Simulation summary

With HSE06, we obtain for MgCuPd2 (space group P4/mmm, tetragonal) (on the lattice of MgPtPd2) a lowest q = 0 optical phonon frequency ν_opt (minus sign if imaginary) of 110.8 cm⁻¹. Calculations on YGaO2S (space group P4mm, tetragonal) with PET-OMAD-S (machine-learned potential) (remark: without LO-TO splitting) yield an ω_max(Γ) of 552 cm⁻¹. With MACE-MPA-0 (machine-learned potential), we obtain for Ta2Ti2CN3 (space group P3m1, trigonal) a bulk modulus B_0 of 297 GPa. Calculations on AgF2H (space group P63/mmc, hexagonal) with r²SCAN+D3(BJ) yield a computed electronic band gap of 2.00 eV. With PET-OMAD-S (machine-learned potential), we obtain for GaB2As2Sb (space group I-4m2) a Hill-averaged shear modulus G_H of 59.81 GPa, a Hill Young's modulus E_H of 148.0 GPa, an elastic constant C11 of 180.4 GPa, an elastic constant C12 of 32.65 GPa, an elastic constant C13 of 63.84 GPa and an elastic constant C33 of 165.2 GPa. With r²SCAN, we obtain for Ba3La4Se9 (space group R3) (remark: doubtful) a hole effective mass (harmonic mean over directions) of 1.871 m₀. With r²SCAN, we obtain for HfTi2Fe2OsAl6 (space group Cm, monoclinic) (remark: doubtful) an electron effective mass of 0.44 m₀. With GGA-PBEsol, we obtain for OsPdSb (space group F-43m, cubic) an atomic volume of 18.4 Å³ per atom. With GGA-PBEsol, we obtain for Li2SrSiS4 (space group I-42m, tetragonal) a lowest q = 0 optical phonon frequency ν_opt (minus sign if imaginary) of 108.5 cm⁻¹, an average high-frequency dielectric constant of 4.859, a direction-averaged n(0) of 2.204 and a n_e − n_o of -0.003. With WC, we obtain for Au4Ag2ZnCd (space group I4/mmm, tetragonal) (remark: doubtful: it includes the strain energy of another functional's geometry) an alloy formation enthalpy from the P4/mmm parent compounds Au2AgZn and Au2AgCd of 18.14 meV per atom. As measured, unstrained LaGaO3 (orthorhombic perovskite, Pnma) has a band gap of 4.4 eV. Calculations on orthorhombic lanthanum gallium oxide (+3% shear strain between [001] and [010]) with HSE06 yield a computed lowest direct bandgap of 5.546 eV, a strain energy of 3.443 meV per atom and a shear stress component of 3.113 GPa. Calculations on FrInSe2 (space group R-3m) with r²SCAN yield a computed electronic band gap of 1.36 eV. With GGA-PBEsol, we obtain for WMoAl2 (space group Cmmm, orthorhombic) a DOS within ~0.2 eV of E_F of 0.610 states/eV per atom, an average Fermi velocity of 6.577 10⁵ m/s, a direction-averaged ω_p of 7.437 eV and a ρ × λ (directional average) of 6.865 10⁻¹⁶ Ω m². Calculations on CaZnAsI (space group R-3m, rhombohedral) with PBEsol+D3(BJ) yield a computed lowest direct bandgap of 1.019 eV. With r²SCAN+D3(BJ), we obtain for Al4Si4As3P (space group Cm, monoclinic) a computed electronic band gap of 1.30 eV. With GGA-PBEsol, we obtain for KTlSe3 (space group Cmc21, orthorhombic) an atomic volume of 28.1 Å³ per atom. With r²SCAN+D3(BJ)-ATM, we obtain for Zn3BiI3 (space group Pm, monoclinic) an atomic volume of 34.7 Å³ per atom. Calculations on Ba3Lu2S6 (space group I4/mmm, tetragonal) with HSE06 yield a computed lowest direct bandgap of 2.439 eV. As measured, GeSe (Pnma) has a volume of 22.91 Å³/atom (diffraction). With rev-vdW-DF2, we obtain for germanium monoselenide (space group Cmcm, orthorhombic) an atomic volume of 26.6 Å³ per atom. With WC, we obtain for Cs2AgRhH6 (space group P-3m1, trigonal) an atomic volume of 17.3 Å³ per atom. With r²SCAN, we obtain for GeSi8C (space group R3m, rhombohedral) (at 16 GPa) a volume change of -11.81 %. With r²SCAN, we obtain for cobalt arsenic sulfide (space group Pmn21, orthorhombic) (+3.6% shear strain between [010] and [001]) (remark: without LO-TO splitting) an ω_max(Γ) of 399 cm⁻¹. Calculations on CsRbY2O4 (space group P-6m2, hexagonal) with N12 yield a computed lowest direct bandgap of 3.393 eV. With HSE06, we obtain for orthorhombic beryllium silicon nitride (space group Pna21, orthorhombic) (at 5 GPa) a computed electronic band gap of 6.50 eV. Calculations on Y6AlCr2N3 (space group C2/m) with HSEsol (remark: not the ground state) yield a computed electronic band gap of 0.00 eV. Calculations on Ba2CdH6 (space group Fm-3m, cubic) with GGA-PBEsol yield a bulk modulus B_0 of 39 GPa. With AM05, we obtain for Al4As2PSb (space group I-4) a hole effective mass (harmonic mean over directions) of 0.250 m₀. With GGA-PBEsol, we obtain for BaP3 (space group C2/m, monoclinic) (+3% biaxial strain in the (100) plane) a computed electronic band gap of 0.33 eV. Calculations on SrBi2ZrO6 (space group R3, rhombohedral) (at 4 GPa) with GGA-PBEsol yield an atomic volume of 14.9 Å³ per atom. Calculations on MgAgSe2O6 (space group C2/m, monoclinic) (+1.2% uniaxial strain along [100]) with HSE12 yield a computed electronic band gap of 0.00 eV. With MACE-MPA-0 (machine-learned potential), we obtain for AsGaO2S (space group P4mm) an atomic volume of 14.4 Å³ per atom. With AM05, we obtain for Ga3Al2N2As3 (space group R3m, rhombohedral) (on the lattice of Ga3Al2N2P3) a DOS within ~0.2 eV of E_F of 0.093 states/eV per atom.